First-principles data

## Ba1 Ge1 Mn1 in No. 129
WC results
atomic volume: 27.2 Å³ per atom
measured: volume = 26.73 Å³/atom (diffraction)

## Mo1 Ni1 Pt1 Ta1 in No. 47
WC results
density of states N(E) averaged over approximately E_F ± 0.2 eV: 0.772 states/eV per atom
Fermi-surface average of v_F: 3.761 10⁵ m/s

## Sc4LiMg in P-1
DFT-HSE06 results
theoretical band-gap energy: 0.00 eV

## Ag1 S4 Sc1 Sn1 in No. 74
PET-OMAD-S (machine-learned potential) results
incompressibility: 71 GPa